Simulation summary

Formula & Symmetry & System & observed & Method & Remark & Result \\
\hline
AuCuIn$_2$Si$_4$ (gold copper indium silicide) & P3m1 & - & - & BLYP & doubtful & DOS near E$_F$ (about ±0.2 eV) 0.440 states/eV per atom \\
Co-Pt compound CoPt$_2$ & I4/mmm & fixed CoCu$_2$ cell & - & LDA (VWN) & - & DOS near E$_F$ (about ±0.2 eV) 1.044 states/eV per atom; mean Fermi speed 4.436 10⁵ m/s; DOS spin polarization near E$_F$ -4.54 %; maximum local spin moment 1.399 Bohr magnetons \\
Mn-Ru-In compound Mn$_2$RuIn & F$\bar{4}$3m & - & - & PBEsol & - & DOS near E$_F$ (about ±0.2 eV) 0.780 states/eV per atom; mean Fermi speed 2.140 10⁵ m/s; DOS spin polarization near E$_F$ 79.61 %; maximum local spin moment 3.320 Bohr magnetons \\
Ba-Au-Ag compound BaAuAg & C2/m & - & - & LDA & - & DOS near E$_F$ (about ±0.2 eV) 0.416 states/eV per atom \\
Au$_2$Ca$_2$AsSb & P3m1 & +1% biaxial strain parallel to (0001) & - & HSE06 & - & DOS near E$_F$ (about ±0.2 eV) 0.035 states/eV per atom \\
Sc-Ru-Ir compound Sc$_4$RuIr & I422 & P = 4 GPa & - & r²SCAN & - & DOS near E$_F$ (about ±0.2 eV) 0.895 states/eV per atom; Voigt–Reuss–Hill shear modulus 32.43 GPa; VRH Young's modulus 89.30 GPa; elastic modulus C$_{11}$ 181.3 GPa; elastic modulus C$_{12}$ 111.6 GPa; elastic modulus C$_{13}$ 70.08 GPa \\
LaRh2P & Cmmm & - & - & r²SCAN & - & DOS near E$_F$ (about ±0.2 eV) 0.494 states/eV per atom \\
Nb & Fd$\bar{3}$m & - & - & TM & - & DOS near E$_F$ (about ±0.2 eV) 1.015 states/eV per atom \\
Nb$_2$VC (niobium vanadium carbide) & P6$_3$/mmc & - & - & rSCAN & - & DOS near E$_F$ (about ±0.2 eV) 0.612 states/eV per atom; DOS spin polarization near E$_F$ 30.46 %; maximum local spin moment 1.746 Bohr magnetons \\
C40 TaSi$_2$ & P6$_4$22 & (0001) plane strained biaxially by +1.5%, remaining dimensions unchanged & - & SCAN & - & DOS near E$_F$ (about ±0.2 eV) 0.331 states/eV per atom \\
Ru-Bi compound RuBi$_2$ & C2/m & - & - & AM05 & - & DOS near E$_F$ (about ±0.2 eV) 0.641 states/eV per atom \\
Ta-W-Mo compound Ta$_2$W$_4$Mo & R$\bar{3}$m & +2.4% [0001] uniaxial strain & - & SCAN+rVV10 & - & DOS near E$_F$ (about ±0.2 eV) 0.354 states/eV per atom \\
Ti$_2$TaSiC$_4$ & P3m1 & -4.5% biaxial strain parallel to (10$\bar{1}$0) & - & r2SCAN+rVV10 & - & DOS near E$_F$ (about ±0.2 eV) 0.242 states/eV per atom; E$_{strained}$ − E$_{unstrained}$ 54.08 meV/atom; mean in-plane stress σ$_∥$ (positive = tensile) -15.29 GPa \\
Cr-Ni-Al compound CrNi$_6$Al & P4/mmm & fixed CrNi$_6$Sn cell & - & PBEsol+SOC & - & DOS near E$_F$ (about ±0.2 eV) 1.052 states/eV per atom; maximum absolute local orbital moment 0.016 Bohr magnetons \\
Ca2LaPt2PdGe3 & Amm2 & on the lattice of Ca2LaPt2PdSn3 & - & HSE06 & - & DOS near E$_F$ (about ±0.2 eV) 0.430 states/eV per atom \\
Ta & Fm$\bar{3}$m & - & - & optB88-vdW & - & DOS near E$_F$ (about ±0.2 eV) 1.220 states/eV per atom; mean Fermi speed 5.658 10⁵ m/s \\
Hf-V-Co compound Hf$_3$VCo$_4$ & P4/mmm & - & - & LDA & - & DOS near E$_F$ (about ±0.2 eV) 1.261 states/eV per atom; maximum local spin moment 0.000 Bohr magnetons \\
BaSrPt2Pb6 & Amm2 & on the lattice of BaSrPt2Sn6 & - & HSE06 & - & DOS near E$_F$ (about ±0.2 eV) 0.339 states/eV per atom \\
Mg-Au-Ag compound MgAu$_5$Ag$_2$ & I4/mmm & - & - & PBEsol & - & DOS near E$_F$ (about ±0.2 eV) 0.285 states/eV per atom \\
Fe$_2$NiZnN (iron nickel zinc nitride) & P4/mmm & - & - & WC & - & DOS near E$_F$ (about ±0.2 eV) 0.667 states/eV per atom; DOS spin polarization near E$_F$ -22.39 %; maximum local spin moment 2.016 Bohr magnetons \\
Sc5Ta4S & I4/mmm & - & - & r²SCAN & doubtful & DOS near E$_F$ (about ±0.2 eV) 0.809 states/eV per atom \\
NbAgSi2 & P4/nmm & - & - & PBEsol & - & DOS near E$_F$ (about ±0.2 eV) 0.237 states/eV per atom; Voigt–Reuss–Hill shear modulus 85.94 GPa; VRH Young's modulus 219.1 GPa; elastic modulus C$_{11}$ 268.5 GPa; elastic modulus C$_{12}$ 162.4 GPa; elastic modulus C$_{13}$ 94.17 GPa \\
TcCs$_2$FCl$_5$ & I4mm & - & - & TASK & - & DOS near E$_F$ (about ±0.2 eV) 1.669 states/eV per atom \\
Sn$_3$S$_4$Te$_2$ & P$\bar{3}$m1 & fixed Ti$_3$S$_4$Te$_2$ cell & - & HSE06 & - & DOS near E$_F$ (about ±0.2 eV) 0.305 states/eV per atom \\
CaCuO$_2$ (calcium copper oxide) & Cmmm & - & - & r2SCAN+D3(BJ) & - & DOS near E$_F$ (about ±0.2 eV) 0.271 states/eV per atom \\
PdO$_2$F$_5$ & P1 & - & - & optB88-vdW & - & DOS near E$_F$ (about ±0.2 eV) 0.680 states/eV per atom \\
Pd2AuAgSn4 & P-3m1 & on the lattice of Pd2AuCuSn4 & - & PBEsol & - & DOS near E$_F$ (about ±0.2 eV) 0.378 states/eV per atom \\
NdScSb (neodymium scandium antimonide) & I4/mmm & - & - & LDA+U & - & DOS near E$_F$ (about ±0.2 eV) 2.118 states/eV per atom; DOS spin polarization near E$_F$ 62.59 %; maximum local spin moment 3.664 Bohr magnetons \\
IrRhGe$_4$ (iridium rhodium germanide) & P4/mmm & - & - & HSE06 & - & DOS near E$_F$ (about ±0.2 eV) 0.289 states/eV per atom \\
CrMn$_2$GeS$_6$ & R3 & - & - & r²SCAN & - & DOS near E$_F$ (about ±0.2 eV) 0.278 states/eV per atom; DOS spin polarization near E$_F$ 40.58 %; maximum local spin moment 3.894 Bohr magnetons \\
AlSc$_2$CSn & P4/mmm & - & - & PBEsol & - & DOS near E$_F$ (about ±0.2 eV) 0.481 states/eV per atom \\
Ba$_2$PrRuO$_6$ (barium praseodymium ruthenium oxide) & P4/mmm & - & Ba2PrRuO6 (P21/c): ordered moment = 2.2 μB (powder, for Pr, 7 K, neutron diffraction) & PBEsol+SOC & - & DOS near E$_F$ (about ±0.2 eV) 0.605 states/eV per atom; maximum local spin moment 1.124 Bohr magnetons; maximum absolute local orbital moment 0.540 Bohr magnetons \\